{"formula": "rhombohedral Zr4VN5", "sg": "R-3m", "xc": "PET-OMat-S (machine-learned potential)", "bulk modulus K [GPa]": 238}
{"formula": "alpha-Sn", "sg": "Fd-3m", "xc": "GGA-PBE", "bulk modulus K [GPa]": 37, "observed": "bulk modulus = 43 GPa (diamond cubic (alpha))"}
{"formula": "TiSiO4", "sg": "F-43m", "case": "started as F-43m", "xc": "SevenNet-0 (machine-learned potential)", "bulk modulus K [GPa]": 118}
{"formula": "CsCl-type LiPb", "xc": "DFT-LDA", "bulk modulus K [GPa]": 41}
{"formula": "cubic AlIn3N4", "sg": "Pm-3m", "xc": "SevenNet-l3i5 (machine-learned potential)", "bulk modulus K [GPa]": 187}
{"formula": "hexagonal LaH2F", "sg": "P6/mmm", "xc": "GGA-PBEsol", "bulk modulus K [GPa]": 59}
{"formula": "monoclinic Ga4Te2SeS", "sg": "Pm", "xc": "PBE+D3(BJ)", "bulk modulus K [GPa]": 29}
{"formula": "tetragonal InBP2", "sg": "P-4m2", "xc": "GGA-PBE", "bulk modulus K [GPa]": 93}
{"formula": "monoclinic Ge4STe3", "sg": "Pm", "xc": "SevenNet-l3i5 (machine-learned potential)", "bulk modulus K [GPa]": 26}
{"formula": "tetragonal NbTaGe2", "sg": "P4/mmm", "xc": "GGA-PBE", "bulk modulus K [GPa]": 148}
{"formula": "orthorhombic In3PAs2", "sg": "Imm2", "xc": "GGA-PBEsol", "bulk modulus K [GPa]": 59}
{"formula": "B2 ZrRu", "xc": "SCAN", "bulk modulus K [GPa]": 196}
{"formula": "trigonal ZrCrMo4N6", "sg": "P3m1", "xc": "PET-OMat-S (machine-learned potential)", "bulk modulus K [GPa]": 288}
{"formula": "tetragonal HfZr2CrN4", "sg": "P4mm", "xc": "MACE-MPA-0 (machine-learned potential)", "remark": "not the ground state", "bulk modulus K [GPa]": 252}
{"formula": "rhombohedral Mg6CdS7", "sg": "R-3m", "xc": "MACE-MPA-0 (machine-learned potential)", "bulk modulus K [GPa]": 72}
{"formula": "cubic HfPtSi", "sg": "F-43m", "xc": "MACE-MPA-0 (machine-learned potential)", "bulk modulus K [GPa]": 188}
{"formula": "PtRuGeSi", "sg": "Pmc21", "xc": "SevenNet-0 (machine-learned potential)", "bulk modulus K [GPa]": 102}
{"formula": "orthorhombic LiLaVAs2", "sg": "Pmmm", "xc": "PET-OMat-S (machine-learned potential)", "bulk modulus K [GPa]": 69}
{"formula": "trigonal Zn5HgS6", "sg": "P3m1", "xc": "PET-OMat-S (machine-learned potential)", "bulk modulus K [GPa]": 65}
{"formula": "Ca3VS4", "sg": "Pm-3m", "xc": "GGA-PBEsol", "bulk modulus K [GPa]": 68}
{"formula": "trigonal InGa2As3", "sg": "P3m1", "xc": "PET-OMat-S (machine-learned potential)", "bulk modulus K [GPa]": 54}
{"formula": "orthorhombic Ta2Ru3Ni3", "sg": "Pmmm", "xc": "PET-OMat-S (machine-learned potential)", "bulk modulus K [GPa]": 239}
{"formula": "rhombohedral CsTlPtCl3Br3", "sg": "R3m", "xc": "r²SCAN", "bulk modulus K [GPa]": 13}
{"formula": "Zr2TiN3", "sg": "P2/m", "xc": "PET-MAD-S 1.6 (machine-learned potential)", "bulk modulus K [GPa]": 225}